DFT results

We ran PBEsol on the (11-20) ordered Sc$_{0.5}$Al$_{0.5}$N surface in R-3m, no. 166 (slab thickness = 4.5 Å) and found that its work function is 3.70 eV.

When a (110) film of FeN (about 9 Å thick, with Ni for the outermost Fe) is calculated with r2SCAN, the work function is 4.96 eV.

We ran PBEsol on the (100) LaMnSi surface in P4/nmm, no. 129 (slab thickness = 8.0 Å) and found that its work function is 2.90 eV. Experiment gives LaMnSi (P4/nmm) a work function of 3.2 eV.

We ran r2SCAN on Ga_Ge (next to 3 Se) in a sheet of Ge3 S1 Se1 Te1 (substituted fraction x = 1/12) (remark: doubtful) and found that its work function is 5.77 eV.

We ran PBEsol on the (100) NbMo$_{2}$ surface in Fmmm, no. 69 (slab thickness = 6.3 Å) and found that its work function is 3.89 eV.

We ran r2SCAN on the (001) surface of C49 HfSi2 in Cmcm (5.5 Å film) and found that its work function is 4.36 eV. Measurements on HfSi2 (Cmcm) find a work function of 4.51 eV (298 K).

When the (100) ordered PtGe$_{0.5}$Si$_{0.5}$ surface in Pmma, no. 51 (slab thickness = 5.0 Å) is calculated with WC, the work function is 4.93 eV.

We ran r2SCAN on the (0001) beta-moly disilicide surface in P6$_{2}$22, no. 180 (slab thickness = 6.6 Å) and found that its work function is 4.14 eV. Measurements on MoSi2 (I4/mmm) find a work function of 4.5 eV (approximate mid-value of reported values).

When the (010) PtNiGeSi surface in P2$_{1}$/m, no. 11 (slab thickness = 7.1 Å) is calculated with r2SCAN, the work function is 4.82 eV.

We ran LDA on a 2D sheet of Hf$_{2}$VS$_{3}$Te$_{3}$ in Cm, no. 8 (2 ML) (remark: doubtful) and found that its work function is 5.38 eV.

We ran PBE on the (010) Pt$_{5}$NiSi$_{3}$ surface in Amm2, no. 38 (slab thickness = 22.5 Å) and found that its work function is 5.20 eV.

We ran r2SCAN on the (010) CaZrCo$_{4}$Si$_{4}$ surface in C2/m, no. 12 (slab thickness = 7.6 Å) and found that its work function is 4.28 eV.

We ran PBEsol on the (010) TaW$_{2}$Ge$_{2}$Si$_{4}$ surface in Cm, no. 8 (slab thickness = 6.9 Å) and found that its work function is 4.35 eV.

We ran PBE on Ga$_\text{Sn}$ in a sheet of ZrSnS$_{4}$ (doped with 25% gallium) and found that its work function is 6.69 eV.

We ran vdW-DF-cx on the (001) BaNiS$_{2}$ surface in P4/nmm, no. 129 (slab thickness = 8.8 Å) and found that its work function is 4.10 eV.

We ran LDA on the (010) surface of Ga2InP2As in Imm2 (6.0 Å film) and found that its work function is 5.27 eV.

When a sheet of SnCuO2 in P4mm (3 layers) is calculated with PBE+D3(BJ) (remark: doubtful), the work function is 5.17 eV.

We ran optB88-vdW on the (11-20) HfZrTiN$_{3}$ surface in P3m1, no. 156 (slab thickness = 7.8 Å) and found that its work function is 3.42 eV.

When the (0001) nickel disilicide surface in P-3m1, no. 164 (slab thickness = 10.6 Å) is calculated with PBE, the work function is 5.54 eV. Experiment gives NiSi2 (Fm-3m) a work function of 5.03 eV.

When the (110) surface of rutile WO2 in P42/mnm (10.5 Å film) is calculated with PBE, the work function is 4.98 eV. Experimentally, WO2 (P21/c) has a work function of 4.95 eV.

When the (11-20) TaInSe$_{2}$ surface in P-6m2, no. 187 (slab thickness = 10.2 Å) is calculated with PBEsol, the work function is 4.24 eV.

We ran RPBE on the (110) ordered TiGa$_{0.5}$Al$_{0.5}$ surface in Pmmm, no. 47 (slab thickness = 9.3 Å) and found that its work function is 4.17 eV.

When the (110) β-cobalt monoaluminide surface (slab thickness = 12.0 Å) is calculated with LDA, the work function is 5.04 eV.

We ran r2SCAN+rVV10 on the (100) RuC$_{2}$ surface in Pmmn, no. 59 (slab thickness = 5.1 Å) (remark: doubtful: the cells may differ in a second way, such as a distortion that only some of them made, so their differences needn't come from the stated change) and found that its work function is 4.88 eV.